{"compound": "LiBiO2", "space_group": "R-3m", "method": "PBE", "mean atomic volume [Å^3/atom]": 13.8, "measured": "LiBiO2 (Ibam): volume = 14.51 Å³/atom (diffraction)"}
{"compound": "BaAl2ZrO6", "space_group": "P4/mmm", "method": "SevenNet-0 (machine-learned potential)", "formation energy [eV atom⁻¹]": -2.87}
{"compound": "PdAl", "space_group": "Pm-3m", "system": "on the lattice of PdIn", "method": "PBE", "B0 [GPa]": 38}
{"compound": "GeF2 (germanium difluoride)", "space_group": "P2_12_12_1", "system": "+3% uniaxial deformation along [001]", "method": "rev-vdW-DF2", "longest F bond length in the first coordination shell [Å]": 1.921, "average Poisson strain [%]": -0.591}
{"compound": "PbSiGe2", "space_group": "R3m", "system": "+2.4% uniaxial strain along [0001], other dimensions held", "method": "PBEsol", "DOS near EF (about ±0.2 eV) [states/eV per atom]": 0.171, "average band velocity magnitude at EF [10⁵ m/s]": 6.489, "strain energy per atom [meV atom⁻¹]": 4.722, "uniaxial stress (tension positive) [GPa]": 2.281}
{"compound": "Ta2AuMg", "space_group": "Pmmm", "method": "MACE-MPA-0 (machine-learned potential)", "frequency of the lowest Γ-point optical mode (negative values denote imaginary frequencies) [cm^-1]": 44.58}
{"compound": "wurtzite AlN", "space_group": "P63mc", "system": "-0.8% uniaxial strain along [0001]", "method": "MEAM (force field)", "frequency of the lowest Γ-point optical mode (negative values denote imaginary frequencies) [cm^-1]": 201.9}
{"compound": "tsumoite (bismuth monotelluride)", "system": "(0001)-plane biaxial strain: +2.4%", "method": "GFN1-xTB (tight binding)", "mean atomic volume [Å^3/atom]": 31.3, "measured": "unstrained BiTe (P-3m1): volume = 33.89 Å³/atom (diffraction)"}